Formula & Space group & Case & Theory & Remark & Result & experiment \\
\hline
ordered Cs1.5Rb0.5Te0.5S0.5Se2 & Cm, #8 & - & MS0 & - & ΔE$_{mix}$ vs. Cm Rb$_{4}$TeSSe$_{4}$ and Cm Cs$_{4}$TeSSe$_{4}$ 7.673 meV atom⁻¹ & - \\
In$_{2}$Hf & - & (001) surface slab, about 13 Å thick & HSE06 & - & calculated bandgap 0.00 eV & - \\
ZrMg (101) surface & P4/nmm & 8.7 Å film & EAM (force field) & - & surface energy γ 1.05 J m-2 & - \\
InAl$_{5}$Ga$_{4}$P$_{4}$Sb$_{6}$ & Cm & - & r2SCAN & - & mean Al–neighbor distance (4 nearest neighbors) 2.555 Å; mean In–neighbor distance (4 nearest neighbors) 2.734 Å & - \\
Ag12InAu3 & Im-3m & - & PET-OMat-S (machine-learned potential) & - & atomic volume 18.1 Å3/atom & - \\
Ga$_{2}$In$_{5}$P$_{6}$As & R3m & $\mathrm{Zn_{Ga}}$ defect (next to 4 P), 1 in 6 & HSE06 & - & calculated widest DOS gap near the Fermi level E$_{F}$ 0.967 eV; calculated occupied-unoccupied gap 0.000 eV & - \\
Ca3FeN3 & Cmcm & - & PBEsol+SOC & - & total magnetic moment per atom 0.32 μ_B/atom & - \\
Y2Co3Ge & P63/mmc & neutral Y vacancy, 36-atom cell, from the pure elements & r2SCAN & doubtful: the cells may be in different spin or electronic states, so their differences needn't come from the stated change & formation energy -1.76 eV & - \\
Zn$_{3}$Au$_{4}$Sc & P4/mmm & $\mathrm{V_{Sc}}^{0}$ defect, 32-atom cell & r2SCAN & - & electronic DOS in a window of about ±0.4 eV centered on the Fermi energy 0.344 states/eV per atom & - \\
In$_{2}$Au$_{4}$Pd & Cmmm & $\mathrm{Ag_{In}}$ defect, 1 in 8 & PET-MAD-S 1.6 (machine-learned potential) & - & energy of substitution 0.72 eV & - \\
CdMg$_{2}$Se$_{3}$ & Cc & $\mathrm{I_{Se}}$ defect (site 2 of 3), 1 in 18 & r2SCAN & - & energy of substitution 2.05 eV & - \\
L12 Rh$_{3}$Nb & - & $\mathrm{Na_{Nb}}$ defect, 25% Na & LDA & - & electronic DOS in a window of about ±0.4 eV centered on the Fermi energy 0.835 states/eV per atom & - \\
Ga$_{2}$Pd$_{4}$HfSc & P-6m2 & $\mathrm{W_{Hf}}$ defect, 1 in 4 & PBEsol & - & energy of substitution 3.13 eV & - \\
Ga$_{2}$ZnSr$_{2}$ & C2/m & $\mathrm{Zn_{Ga}}^{0}$ defect (4-fold site), 30-atom cell & HSE06 & - & electronic DOS in a window of about ±0.4 eV centered on the Fermi energy 0.488 states/eV per atom & - \\
Bi$_{2}$PdZr$_{6}$ & P31m & $\mathrm{Pb_{Bi}}$ defect, 1 in 6 & r2SCAN & - & electronic DOS in a window of about ±0.4 eV centered on the Fermi energy 0.726 states/eV per atom & - \\
Rh$_{2}$Ti & Pnma & - & HSE06 & doubtful: it includes the strain energy of another functional's geometry & E$_{form}$ -0.94 eV atom⁻¹ & - \\
FeCa$_{2}$N$_{2}$ & C2/m & $\mathrm{S_{N}}$ defect (next to 2 Fe), 1 in 12 & r2SCAN & not the ground state; doubtful: the cells may be in different spin or electronic states, so their differences needn't come from the stated change & energy of substitution -0.84 eV & - \\
BiRuAs (010) surface & P2$_{1}$/c & 9.7 Å film & vdW-DF2 & doubtful: it includes the strain energy of another functional's geometry & surface energy γ 0.71 J m-2 & - \\
Co2WSi2 & I4/mmm & Mo substituting for W, 1 in 5 & optB88-vdW & - & electronic DOS in a window of about ±0.4 eV centered on the Fermi energy 0.718 states/eV per atom & - \\
Zn$_{2}$PdNb (110) surface & P4/mmm & 8.1 Å film & HSE06 & - & calculated bandgap 0.00 eV & - \\
GaInTe$_{3}$ (010) surface & Cc & 19.2 Å film & HSE06 & - & calculated bandgap 1.64 eV & - \\
ScSiTe3 & P-31m & sheet, 2 layers & HSE06+D3 & - & E$_{vac}$ − E$_{VBM}$ 5.82 eV & - \\
MgZn3Se2TeS & Cm & - & r2SCAN-L & - & orientationally averaged effective hole mass (harmonic average) 0.363 m_0; ΔE$_{mix}$ vs. Cmm2 MgZn$_{3}$Se$_{2}$Te$_{2}$ and Cmm2 MgZn$_{3}$Se$_{2}$S$_{2}$ 16.35 meV atom⁻¹ & - \\
cubic CaSiO3 perovskite & Pm-3m & Gd substituting for Ca, 1 in 8 & MS-B86bl & doubtful: it includes the strain energy of another functional's geometry & energy of substitution 1.78 eV & - \\
Zr2FeRuCo8 & P-4m2 & - & SOGGA11 & doubtful: it includes the strain energy of another functional's geometry & ΔE$_{mix}$ vs. F-43m ZrFeCo$_{4}$ and F-43m ZrRuCo$_{4}$ 1.036 meV atom⁻¹ & - \\
GaCoY & P-62m & - & SOGGA & doubtful: it includes the strain energy of another functional's geometry & E$_{form}$ -0.47 eV atom⁻¹ & - \\
IrMnHf$_{2}$ & P4/mmm & - & PBEsol & - & lowest q = 0 optical phonon frequency ν$_{opt}$ (minus sign if imaginary) 91.19 cm-1 & - \\
ordered MgIn$_{0.75}$Ga$_{0.25}$ (110) surface & P4/mmm & 9.1 Å film & HSE06 & doubtful: it includes the strain energy of another functional's geometry & surface energy γ 0.64 J m-2 & - \\
CuNiMg$_{2}$ (110) surface & Fm-3m & 4.3 Å film & r2SCAN+rVV10 & - & workfunction 3.55 eV & - \\
SO$_{3}$ & P2$_{1}$/c & - & r2SCAN+rVV10 & - & b lattice parameter 4.020 Å & a = 6.2, b = 4.06, c = 9.31 Å (X-ray diffraction, on the paper's own axes) \\
Pt$_{7}$Mg$_{3}$ & - & (100) surface slab, about 14 Å thick ({110} on the underlying cubic axes), with In for the outermost Mg & PBEsol & - & mean distance to the closest neighbouring atom 2.706 Å; thickness excluding van der Waals radii 12.72 Å; nearest-neighbour distance from a substitution site to the rest of the slab 2.779 Å & - \\
Cu$_{2}$Ni$_{3}$Co$_{2}$ & Cm & - & HSE06 & doubtful & atomic volume 11.7 Å3/atom & - \\